Ba2SrSi6 (P-3m1, no. 164) by DFT-PBEsol → lattice constant a 4.013 Å, unit-cell edge length c 15.41 Å, density 4.102 g cm⁻³, average nearest-neighbor distance ⟨dNN⟩ 2.679 Å, shortest interatomic distance d_min 2.409 Å
β-Cu2HgI4 (I-42m), (101) surface, 11.1 Å film by DFT-HSE06 → computed minimum direct band gap 2.047 eV; vs lab value: Cu2HgI4 (I-42m): band gap = 1.96 eV (film, optical measurement)
TiAl2 (Cmmm), (100) surface, 7.8 Å film by DFT-PBEsol → electron work function 4.28 eV
alpha-Bi, (11-20) surface, t_film = 6.9 Å by DFT-PBE → computed minimum direct band gap 0.405 eV; vs lab value: bulk Bi (R-3m): smallest direct gap = 0.01 eV (0 K, L-point gap of a semimetal, indirect band overlap)
ordered In0.25Al0.75N (P3m1, no. 156) by PET-OMAD-S (machine-learned potential) → cell volume per atom 11.7 Å3/atom
ordered InGa0.5Sc1.5AsN4 (Pm, no. 6) by DFT-PBEsol (remark: doubtful: the cell and its end members may not have kept one structure) → energy relative to the composition-weighted average of In2Ga3Sc3N8 and In2As3Sc3N8 in their Pm forms 54.79 meV per atom
AuBr, S substituting for Br in a sheet, 1 in 18 by DFT-PBEsol → electron work function 5.14 eV
gamma-Fe2SiO4 (Fd-3m), Ge substituting for Si, 1 in 4 by DFT-PBE → lattice constant a 8.301 Å, mean dopant-site bond length (CN = 4) 1.800 Å, relative change in volume per atom 1.755 %
ordered W0.5Mo0.5Te2 (P-6m2, no. 187), neutral Te vacancy (next to 3 W), 24 atoms per supercell, pure elements as reference by optB88-vdW (remark: doubtful: it includes the strain energy of another functional's geometry) → formation enthalpy 2.97 eV
Ru2Al3, (001) film, about 14 Å thick, with Ge for the outermost Al by rSCAN → density of electronic states g(E) within roughly 0.2 eV on either side of the Fermi level 0.236 states/eV per atom
ordered InTe0.5Se0.5 (R3m, no. 160), two-dimensional crystal, 3L by PBE+D3(BJ) → cleavage energy 0.33 J/m2
Hf2Sn6PS15 (C2/m), middle pair by r2SCAN+D3(BJ) → computed maximum bandgap in the neighbourhood of the Fermi energy 0.522 eV, computed E_gap (HOMO-LUMO) 0.522 eV
GaAl2P2As (Imm2, no. 44), (010) surface, t_film = 9.8 Å by DFT (LDA) (remark: doubtful: it includes the strain energy of another functional's geometry) → surface energy per unit area 0.99 J/m2
PbMgSeTe (R3m, no. 160), neutral Te vacancy, 28 atoms/cell by HSE06@PBE (remark: doubtful) → computed maximum bandgap in the neighbourhood of the Fermi energy 0.776 eV
Ga4P3As (Amm2) by MACE-MPA-0 (machine-learned potential) → cell volume per atom 21.5 Å3/atom
FeB-type HfSi, (001) surface, t_film = 12.9 Å by DFT-PBEsol → density of electronic states g(E) within roughly 0.2 eV on either side of the Fermi level 0.598 states/eV per atom
L10 NiFe (P4/mmm, no. 123), (110) surface, t_film = 8.8 Å by DFT-PBEsol → density of electronic states g(E) within roughly 0.2 eV on either side of the Fermi level 0.875 states/eV per atom, spin polarization near the Fermi level -58.57 %, largest single-site spin moment (m_max) 2.902 Bohr magnetons
WMoS3Te (P3m1), neutral S-on-Te antisite, 24-atom cell, from the pure elements by rev-vdW-DF2 → formation enthalpy -1.65 eV
Mn2FeSn (Ama2, no. 40), (100) surface, t_film = 4.2 Å by SevenNet-l3i5 (machine-learned potential) → surface energy per unit area 1.01 J/m2
TiPtSi2 (Pmn21) by DFT-PBEsol → lattice constant a 3.545 Å, length of lattice vector b 5.468 Å, unit-cell edge length c 6.242 Å, density 8.210 g cm⁻³, average nearest-neighbor distance ⟨dNN⟩ 2.511 Å, shortest interatomic distance d_min 2.494 Å
zincblende InSb, (110) surface, t_film = 18.2 Å by DFT-r2SCAN → ionization potential (IP) 4.72 eV; vs lab value: ionisation energy = 4.77 eV (single crystal, (110) face, 300 K, p-type, 5e14 cm-3, photoelectric emission)
In2Al4P3As3 (Cm, no. 8) by AM05 (remark: doubtful: it includes the strain energy of another functional's geometry) → E_form -0.37 eV atom⁻¹
ordered Hf0.5Ti0.5Si0.5Ge0.5O4 (I-4m2, no. 119) by DFT-PBE → transverse elastic wave velocity in the polycrystal 3.995 km s⁻¹, θD^el 599.7 K
Ga2AlP3 (P3m1, no. 156), neutral Al vacancy (site 1 of 2), 36 atoms/cell by rSCAN (remark: doubtful: the moment doesn't fit the electron count, so bands are partly filled on this k-mesh) → total spin moment ms of the cell 2.762 Bohr magnetons, largest single-site spin moment (m_max) 0.256 Bohr magnetons